DFT results

We ran DD-PBE0 on AsSeCl [C2/m, monoclinic] (at p = 1 GPa) and found that its theoretical smallest direct gap is 1.896 eV.
We ran PBEsol+SOC on FeCuN [P4/nmm, tetragonal] and found that its near-Fermi-level density of states (DOS, window half-width ≈ 0.2 eV) is 0.801 states/eV per atom, its largest atomic spin magnetic moment is 1.802 μB and its magnitude of the largest atomic orbital magnetic moment is 0.002 μB.
We ran HISS on ordered Mg0.5Zn0.5Se0.5S0.5 [P1, triclinic] (constrained to the MgCdSeS lattice) and found that its theoretical smallest direct gap is 2.885 eV.
When In2B2AsP3 [Pm] is calculated with r²SCAN-L (remark: doubtful: the gap is so narrow that the bands may be inverted), the CBM effective mass is 0.49 m0.
As measured, MgO (Fm-3m) has a volume of 9.34 Å³/atom (diffraction). We ran r²SCAN on MgO [P3m1, trigonal] and found that its volume per atom is 11.9 Å3/atom.
We ran vdW-DF3-opt1 on KIF2 [P63/mmc] and found that its directionally averaged hole effective mass (harmonic mean) is 1.083 m0.
We ran HSE06@PBE on Ca2PBr [R-3m, rhombohedral] (constrained to the Ca2PI lattice) and found that its theoretical band gap is 2.56 eV.
We ran PBEsol+D3(BJ) on NaAgS [P4/nmm, tetragonal] and found that its theoretical band gap is 0.31 eV.
When Nb2CrZn [P4/mmm, tetragonal] is calculated with PET-OMat-S (machine-learned potential), the Hill-averaged shear modulus GH is 34.08 GPa, the polycrystalline Young's modulus (Hill) is 95.37 GPa, the c11 is 238.8 GPa, the c12 is 117.9 GPa, the c13 is 136.7 GPa and the c33 is 175.2 GPa.
We ran AM05+SOC on MnFe7 [Fm-3m] and found that its near-Fermi-level density of states (DOS, window half-width ≈ 0.2 eV) is 1.267 states/eV per atom, its largest atomic spin magnetic moment is 3.011 μB and its magnitude of the largest atomic orbital magnetic moment is 0.066 μB.
Experiment gives CuS (P63/mmc) a formation enthalpy of -53.1 kJ/mol (298 K). When CuS [F-43m, cubic] is calculated with HSE (remark: doubtful: it relaxed to a cell whose proportions differ from the given one's by over 8%), the formation energy per atom is -0.08 eV per atom.
As measured, Ar (Fm-3m) has a band gap of 14.16 eV (limit of the j=3/2 exciton series). When Ar [Pm-3n, cubic] is calculated with LDA, the theoretical smallest direct gap is 8.038 eV.
We ran HISS on Ta3Ni [Pm-3n] and found that its νH is 0.291, its vL (polycrystal) is 4.885 km s⁻¹, its transverse acoustic velocity vT in polycrystalline form is 2.650 km s⁻¹ and its elastic-constant Debye temperature TD is 348.2 K.
We ran HSE on Ba2SbZnN [P4/mmm, tetragonal] and found that its bulk modulus is 43 GPa.
We ran rigid-ion Morse (force field) on Ca4ZnO5 [I4, tetragonal] (applied [001]–[110] shear of +3.6%) and found that its lowest zone-center optical phonon frequency (negative if imaginary) is 107.2 cm-1.
When YInS2 [R-3m] is calculated with LDA (remark: doubtful), the CBM effective mass is 0.67 m0.
When ZnAlInTiO6 [R3] is calculated with r²SCAN+D3(BJ), the total (electronic + ionic) dielectric constant is 18.8.
We ran r²SCAN on ZrTiSi [P4/nmm, tetragonal] and found that its near-Fermi-level density of states (DOS, window half-width ≈ 0.2 eV) is 0.826 states/eV per atom, its Drude plasma energy ħω_p averaged over directions is 3.713 eV, its Drude plasma frequency for light polarized in the basal plane is 4.162 eV, its Drude plasma energy ħω_p along the c axis is 2.590 eV, its product of resistivity and electron mean free path, averaged over directions is 12.30 10⁻¹⁶ Ω m² and its product of resistivity and electron mean free path in the ab plane is 9.925 10⁻¹⁶ Ω m².
When ordered Mg0.2Hg0.8S0.2Se0.8 [R3m, rhombohedral] is calculated with PET-OMAD-S (machine-learned potential) (remark: without LO-TO splitting), the maximum zone-center phonon frequency (no LO-TO splitting) is 289 cm-1.
We ran r²SCAN on Mg3Sc4Rh [P4/mmm, tetragonal] and found that its spin polarization P close to the Fermi level is 5.86 %.
When ordered SrSe0.5Te0.5 [P4/mmm, tetragonal] is calculated with vdW-DF2, the formation energy per atom is -2.00 eV per atom.
In the lab, BN (hexagonal (h-BN), P63/mmc) shows a smallest direct gap of 6.45 eV (film, doped, 300 K, photocurrent excitation spectroscopy). When w-BN [P63mc] (+2.4% uniaxial strain along [1-100]) is calculated with TPSS, the theoretical smallest direct gap is 8.093 eV.
We ran GGA-PBEsol on Cs3Tl2InO6 [C2/m, monoclinic] and found that its formation energy per atom is -1.17 eV per atom.
Measurements on TiSi2 (Fddd) find a volume of 14.14 Å³/atom (diffraction). We ran HSE on hexagonal C40 TiSi2 and found that its volume per atom is 13.9 Å3/atom.
When MgTiIrPt [I-4m2, tetragonal] is calculated with MACE-MPA-0 (machine-learned potential), the lowest zone-center optical phonon frequency (negative if imaginary) is 99.47 cm-1.
When half-Heusler ZrPtSn is calculated with r²SCAN, the a-axis length is 6.378 Å, the ρ is 10.37 g/cm^3 and the average distance from each atom to its closest neighbor is 2.762 Å.
We ran GGA-PBEsol on Hg6SSe4Te [P3m1] and found that its formation energy per atom is -0.18 eV per atom.
When unstrained SiC (cubic, F-43m) is measured, the smallest direct gap is 6.0 eV (300 K). When zinc-blende SiC (applied [110]–[001] shear of +1.5%) is calculated with DD-RSH-CAM, the theoretical smallest direct gap is 5.890 eV.
When Y2Cu2Zn [Immm, orthorhombic] is calculated with TPSS (remark: doubtful: it includes the strain energy of another functional's geometry), the formation energy per atom is -0.25 eV per atom.
We ran r²SCAN on ordered MgSb0.5As1.5 [C2, monoclinic] and found that its CBM effective mass is 0.25 m0.
When NiAl2 [Fm-3m] is calculated with HSE12+SOC, the lowest zone-center optical phonon frequency (negative if imaginary) is 271.8 cm-1.
Experimentally, unstrained HfSe2 (CdI2 type, P-3m1) has a band gap of 1.13 eV (indirect, optical absorption). When 1T-HfSe2 [P-3m1, trigonal] ((0001) biaxial strain, ε∥ = +1.5%, ε⊥ = 0) is calculated with r²SCAN+rVV10, the theoretical band gap is 0.90 eV.